Calculated properties

formula & space group & system & expt. & functional & remark & result \\
\hline
TeAsI & P3m1 & - & - & rVV10 & - & wavenumber of the lowest-lying optical phonon at the Brillouin zone centre (negative if imaginary) 64.05 1/cm; directionally averaged lattice thermal conductivity κL at 300 K 2.803 W/(m·K); lattice thermal conductivity perpendicular to the c axis at 300 K 3.711 W/(m·K); average lattice thermal conductivity of the isotopically pure crystal at 300 K 2.815 W/(m·K) \\
CuAsS & Pmn21 & - & - & DFT-PBEsol & - & wavenumber of the lowest-lying optical phonon at the Brillouin zone centre (negative if imaginary) 77.64 1/cm; electron-phonon mass enhancement parameter λ 0.558; electronic mean free path at T = 300 K 5.154 nm \\
monoclinic ZrLi2KCsSe4 & #3 & -3% uniaxial strain along [100] & - & DFT (r2SCAN) & - & wavenumber of the lowest-lying optical phonon at the Brillouin zone centre (negative if imaginary) 29.49 1/cm; relative permittivity εr (electronic contribution, averaged over directions) 3.818; mean long-wavelength refractive index 1.954 \\
rhombohedral In2PBi & #160 & on the lattice of In2PSb & - & PET-MAD-S 1.6 (machine-learned potential) & - & wavenumber of the lowest-lying optical phonon at the Brillouin zone centre (negative if imaginary) 20.11 1/cm \\
monoclinic Zn2SrBa3P2Sb2 & #6 & - & - & DFT-PBEsol & - & wavenumber of the lowest-lying optical phonon at the Brillouin zone centre (negative if imaginary) 45.11 1/cm \\
monoclinic SnCuInS3 & #11 & - & - & DFT-PBEsol & - & wavenumber of the lowest-lying optical phonon at the Brillouin zone centre (negative if imaginary) 25.99 1/cm \\
rhombohedral Hg4MgSe3Te2 & #160 & - & - & DFT (r2SCAN) & - & wavenumber of the lowest-lying optical phonon at the Brillouin zone centre (negative if imaginary) 15.27 1/cm \\
orthorhombic GaRe5 & #65 & - & - & DFT-PBEsol & - & wavenumber of the lowest-lying optical phonon at the Brillouin zone centre (negative if imaginary) 76.02 1/cm \\
tetragonal CuCaTeF & #129 & +1.5% biaxial strain in the (001) plane & - & DFT (r2SCAN) & - & wavenumber of the lowest-lying optical phonon at the Brillouin zone centre (negative if imaginary) 21.09 1/cm \\
tetragonal MgSeO4 & #82 & -1.5% biaxial strain in the (001) plane & - & DFT-PBEsol & - & wavenumber of the lowest-lying optical phonon at the Brillouin zone centre (negative if imaginary) 94.77 1/cm; relative permittivity εr (electronic contribution, averaged over directions) 2.215; mean long-wavelength refractive index 1.488; ne − no 0.011 \\
orthorhombic TaLuO4 & #36 & - & TaLuO4 (M'-type fergusonite, P2/a, P2/c): electronic permittivity = 4.18 (ceramic, 300 K, infrared reflectivity fit) & DFT-PBEsol & - & wavenumber of the lowest-lying optical phonon at the Brillouin zone centre (negative if imaginary) 62.75 1/cm; relative permittivity εr (electronic contribution, averaged over directions) 4.868; mean long-wavelength refractive index 2.206 \\
tetragonal TlMgLiF4 & #107 & - & - & SevenNet-l3i5 (machine-learned potential) & - & wavenumber of the lowest-lying optical phonon at the Brillouin zone centre (negative if imaginary) 16.44 1/cm \\
MoCo & P4/mmm & - & - & DFT-PBEsol & - & wavenumber of the lowest-lying optical phonon at the Brillouin zone centre (negative if imaginary) 181.4 1/cm \\
B-V2O5 & C2/c & +3% biaxial strain in the (010) plane & unstrained V2O5 (Pmmn): electronic permittivity = 4, refractive index = 2.42 & DFT-PBEsol & - & wavenumber of the lowest-lying optical phonon at the Brillouin zone centre (negative if imaginary) 82.79 1/cm; relative permittivity εr (electronic contribution, averaged over directions) 8.793; mean long-wavelength refractive index 2.965 \\
orthorhombic RhV & #65 & +4.5% biaxial strain in the (100) plane & - & HISS & - & wavenumber of the lowest-lying optical phonon at the Brillouin zone centre (negative if imaginary) 108.8 1/cm \\
trigonal La2Cs2SSe3 & #156 & +1.5% biaxial strain in the (0001) plane & - & DFT-PBEsol & - & wavenumber of the lowest-lying optical phonon at the Brillouin zone centre (negative if imaginary) 31.49 1/cm; relative permittivity εr (electronic contribution, averaged over directions) 5.312; mean long-wavelength refractive index 2.305; ne − no -0.218 \\
HfNbC2 & P-6m2 & - & - & MACE-MPA-0 (machine-learned potential) & - & wavenumber of the lowest-lying optical phonon at the Brillouin zone centre (negative if imaginary) 133.9 1/cm \\
tetragonal Al3Fe2Mn & #123 & - & - & hybrid DFT (HSE06) & doubtful: it relaxed to a cell whose proportions differ from the given one's by over 8% & wavenumber of the lowest-lying optical phonon at the Brillouin zone centre (negative if imaginary) -522.9 1/cm \\
orthorhombic Al3Cu2PtAg2 & #35 & - & - & DFT-PBEsol & - & wavenumber of the lowest-lying optical phonon at the Brillouin zone centre (negative if imaginary) 36.07 1/cm \\
MnMgC2O6 & R-3 & - & - & HISS & - & wavenumber of the lowest-lying optical phonon at the Brillouin zone centre (negative if imaginary) 184.1 1/cm \\
triclinic Sc2Sr2Si2PN5 & #1 & - & - & DFT (r2SCAN) & - & wavenumber of the lowest-lying optical phonon at the Brillouin zone centre (negative if imaginary) 90.24 1/cm; relative permittivity εr (electronic contribution, averaged over directions) 6.119; mean long-wavelength refractive index 2.474 \\
cubic GaZnCa2 & #225 & on the lattice of Ca2AuGa & - & WC & - & wavenumber of the lowest-lying optical phonon at the Brillouin zone centre (negative if imaginary) 84.55 1/cm \\
orthorhombic Al2GaAuLa & #44 & - & - & MACE-MPA-0 (machine-learned potential) & - & wavenumber of the lowest-lying optical phonon at the Brillouin zone centre (negative if imaginary) 57.77 1/cm \\
rhombohedral Al3GaSc2 & #166 & - & - & PET-MAD-S 1.6 (machine-learned potential) & - & wavenumber of the lowest-lying optical phonon at the Brillouin zone centre (negative if imaginary) 134.3 1/cm \\
monoclinic Mo2Ti2C3 & #12 & +1.5% biaxial strain in the (001) plane & - & DFT (r2SCAN) & - & wavenumber of the lowest-lying optical phonon at the Brillouin zone centre (negative if imaginary) 177.7 1/cm \\
VMo2CrO6 & R3 & - & - & DFT-PBEsol & - & wavenumber of the lowest-lying optical phonon at the Brillouin zone centre (negative if imaginary) 217.9 1/cm \\
cubic InCuPtMg & #216 & - & - & DFT-PBEsol & - & wavenumber of the lowest-lying optical phonon at the Brillouin zone centre (negative if imaginary) 88.89 1/cm \\
hexagonal ZnLaSi & #187 & +2% biaxial strain in the (0001) plane & - & PET-OMAD-S (machine-learned potential) & - & wavenumber of the lowest-lying optical phonon at the Brillouin zone centre (negative if imaginary) 83.50 1/cm \\
cubic CuSi2 & #225 & - & - & DFT (r2SCAN) & - & wavenumber of the lowest-lying optical phonon at the Brillouin zone centre (negative if imaginary) 218.6 1/cm \\
K2Ag2ThS4 & C2/m & +1.6% uniaxial strain along [100] & - & DFT (r2SCAN) & - & wavenumber of the lowest-lying optical phonon at the Brillouin zone centre (negative if imaginary) 56.30 1/cm \\
trigonal SnGe4Pb & #156 & - & - & PET-OMAD-S (machine-learned potential) & metallic, and in good metals electrons carry most of the heat; the lattice part leaves out scattering by electrons, so may be too high & wavenumber of the lowest-lying optical phonon at the Brillouin zone centre (negative if imaginary) 27.11 1/cm; directionally averaged lattice thermal conductivity κL at 300 K 6.899 W/(m·K); lattice thermal conductivity perpendicular to the c axis at 300 K 7.553 W/(m·K); c-axis lattice thermal conductivity at 300 K 5.590 W/(m·K); average lattice thermal conductivity of the isotopically pure crystal at 300 K 7.110 W/(m·K) \\
hexagonal VB2 & - & +1.5% uniaxial strain along [0001] & - & DFT-PBEsol & - & wavenumber of the lowest-lying optical phonon at the Brillouin zone centre (negative if imaginary) 476.6 1/cm \\